Simulation summary

At the strained cells' stresses (r²SCAN+rVV10) level, ScSb<sub>3</sub>Te<sub>6</sub> in R-3m, #166 shows a P-wave modulus M as provided to AMSET of 55 GPa.

At the r²SCAN level, PbPd<sub>2</sub>O<sub>4</sub>(211) in I4<sub>1</sub>/a, #88 shows a surface energy γ of 1.18 J m-2.

According to Boltzmann equation in the hybrid HSE06, Gd<sub>2</sub>ZrO<sub>5</sub> in Cmcm, #63 (remark: without scattering by spins) has a lattice thermal conductivity anisotropy ratio κ<sub>max</sub>/κ<sub>min</sub> at 300 K (BTE, HSE06) of 1.61, a HSE06-BTE phonon thermal conductivity at 300 K, minimised over all directions of 7.04 W/m-K and a HSE06 lattice thermal conductivity κ<sub>lat</sub> at 300 K, averaged over x, y and z of 9.46 W/m-K.

At the Boltzmann equation in r²SCAN+rVV10 level, Mg<sub>2</sub>ZnTe<sub>3</sub> in Cc, #9 shows a ratio of maximum to minimum directional lattice thermal conductivity at 300 K from the Boltzmann transport equation with the r2SCAN functional of 1.13, a minimum over directions of the lattice thermal conductivity (LTC) at 300 K using r²SCAN with a dispersion correction of 9.40 W/m-K, an average phonon broadening relative to mode frequency at 300 K from the BTE with the r2SCAN functional of 0.94 % and a r2SCAN BTE lattice thermal conductivity at 300 K, averaged over x, y and z of 9.98 W/m-K.

According to HSE, CuAlTeS in I212121 has a computed E<sub>g</sub>^dir of 1.85 eV, a computed E<sub>g</sub>^SOC of 1.73 eV, a density ρ of 4.53 g/cm3 and a decomposition energy (negative if stable) of 66 meV/atom.

At the r²SCAN level, LiSc<sub>3</sub>O<sub>4</sub> in I4/mmm, #139 shows a modulus of elasticity in shear of 121 GPa and an E-modulus of 295 GPa.

According to r²SCAN+rVV10, SbTe<sub>5</sub>(001) in P2/m, #10 has a WF of 4.76 eV.

At the r²SCAN level, Sr2HfO4 in Pbam shows a lattice contribution to the thermal conductivity along a at 300 K (Boltzmann transport, r2SCAN functional) of 5.22 W/m-K, a b-axis κ<sub>l</sub> at T = 300 K obtained by solving the BTE with the r²SCAN functional of 5.45 W/m-K, a c-axis phonon thermal conductivity κ<sub>ph</sub> at T = 300 K (Boltzmann transport equation, r²SCAN meta-GGA) of 10.48 W/m-K, a phonon mean free path at 50% cumulative lattice thermal conductivity at 300 K (BTE, r2SCAN) of 25.5 nm, a r2SCAN-BTE orientationally averaged lattice thermal conductivity at 300 K in the isotopically pure limit of 7.07 W/m-K and a r2SCAN BTE 4ph share of heat-carrying phonon scattering at T = 300 K of 6.5 %.

According to r²SCAN, ZrMoMn in Imma, #74 has a maximum atomic magnetic moment μ<sub>max</sub> of 2.76 μ_B, a μ<sub>0M</sub> of 0.00 T, a modulus of the electron spin polarization P(E<sub>F</sub>) of 0.00 % and an energy advantage of parallel spin alignment over the best alternative arrangement of -73 meV per magnetic atom.

At the r²SCAN+rVV10 level, Ca2AsBr in R-3m, no. 166 shows a formation energy per atom of -1.80 eV atom⁻¹.

According to r²SCAN+rVV10, Sn5SbTe4 in R-3m has a net magnetization of 0.00 Bohr magnetons per atom.

At the r²SCAN level, monoclinic SrNb<sub>2</sub>O<sub>6</sub> shows a V/N of 13.3 Å³ per atom. In experiments on SrNb2O6 (P21/c), the volume is 13.18 Å³/atom (diffraction).

At the HSE level, Na<sub>2</sub>Zn<sub>2</sub>Si<sub>2</sub>O<sub>7</sub> in Ama2, #40 shows a computed E<sub>g</sub>^dir of 5.56 eV, a density ρ of 3.52 g/cm3 and a decomposition energy (negative if stable) of -1 meV/atom.

At the HSE level, CaAl<sub>2</sub>As<sub>2</sub>O<sub>7</sub> in R32, #155 shows an ion-clamped dielectric constant of 2.91, a frequency of the softest optical mode at the Brillouin-zone center of 57 cm-1 and a highest optical phonon frequency for q → 0 including the nonanalytic term of 1080 cm-1.

According to r²SCAN, Zn2SnSiN4 in Pc has a V/N of 11.8 Å³ per atom.

At the GGA-PBEsol level, Mg<sub>6</sub>SiO<sub>8</sub> in Fm-3m, #225 (remark: without LO-TO splitting) shows a highest Γ-point phonon frequency of 646 cm-1.

At the r²SCANh level, ZnSc<sub>2</sub>O<sub>4</sub> in C2/m, #12 shows a computed band-gap energy of 4.30 eV.

According to r²SCAN, at 300 K with vibrations, orthorhombic Ba<sub>2</sub>SiO<sub>4</sub> in Pnma, #62 has an equilibrium volume at 300 K (r2SCAN + phonons) of 16.25 Å³ per atom. Experiment gives it a volume of 15.84 Å³/atom (diffraction).

At the HSE level, TiSn8GeO20 in Cmm2 shows a net magnetization of 0.00 Bohr magnetons per atom.

According to r²SCAN, KBaBP<sub>2</sub>O<sub>8</sub>(100) in Cc, #9 has a surface energy γ of 0.61 J m-2.

At the r²SCAN+rVV10 level, GdSbTe3 in Pnma (remark: the magnetic order is undecided) shows a maximum atomic magnetic moment μ<sub>max</sub> of 7.04 μ_B, a μ<sub>0M</sub> of 0.00 T and an energy advantage of parallel spin alignment over the best alternative arrangement of -1 meV per magnetic atom.

According to r²SCAN, TiV<sub>6</sub>Ge(211) in Pm-3, #200 has a WF of 3.90 eV.

At the r²SCAN+rVV10 level, chalcopyrite ZnGeP<sub>2</sub> in I-42d, #122 shows a net magnetization of 0.00 Bohr magnetons per atom.

At the r²SCAN level, K<sub>4</sub>Hf<sub>5</sub>O<sub>12</sub> in P-3m1, #164 shows a V/N of 14.3 Å³ per atom.

According to r²SCAN+U, BaMnTeO6 in P312 has a V/N of 14.7 Å³ per atom.

According to r²SCAN, Ti<sub>5</sub>VC<sub>3</sub>(132) in C2/m, #12 has a WF of 3.98 eV.

According to Meep, on r²SCAN with the gap of HSE06, Ca<sub>2</sub>MnTaO<sub>6</sub> in P2<sub>1</sub>/m, #11 has a polarization extinction ratio (PER) of the wire grid at 248 nm of 5.1 dB and a wire-grid polarizer transmittance at 248 nm of 82 %.

According to Meep, on r²SCAN, Cr<sub>2</sub>B<sub>3</sub> in Cmcm, #63 has a polarization extinction ratio (PER) of the wire grid at 193 nm of 23.4 dB and a wire-grid polarizer transmittance at 193 nm of 29 %.

According to DFT-LDA, MnP-type CrP in Pnma has a computed band-gap energy of 0.00 eV.

According to an independent-particle absorption spectrum (r²SCAN, shifted to G0W0's gap), Sr<sub>2</sub>TmNbO<sub>6</sub> in Imm2, #44 (gap: G0W0, wavelength: 193, thickness: 500) (remark: 4f levels left out) has a computed absorption onset offset E<sub>onset</sub> − E<sub>g</sub> of 0.34 eV, a n(193 nm) of 2.82 and an optical anisotropy Δn (193 nm) of 0.110.

At the Boltzmann equation in r²SCAN level, La3Au3Bi4 in I-43d shows a ratio of coherence conductivity κ<sub>c</sub> to total lattice thermal conductivity κ<sub>L</sub> at 300 K (BTE with the r2SCAN functional) of 9.25 %, a ratio of maximum to minimum directional lattice thermal conductivity at 300 K from the Boltzmann transport equation with the r2SCAN functional of 1.00, a κ<sub>lat</sub> along the lowest-conductivity axis (T = 300 K, BTE, r²SCAN) of 1.32 W/m-K, an average phonon broadening relative to mode frequency at 300 K from the BTE with the r2SCAN functional of 1.66 % and a mean phonon thermal conductivity at 300 K calculated with the r2SCAN functional of 1.32 W/m-K.

According to r²SCAN, Al<sub>5</sub>Sb<sub>3</sub>Te<sub>3</sub>(010) in Pmm2, #25 has a surface energy γ of 0.60 J m-2.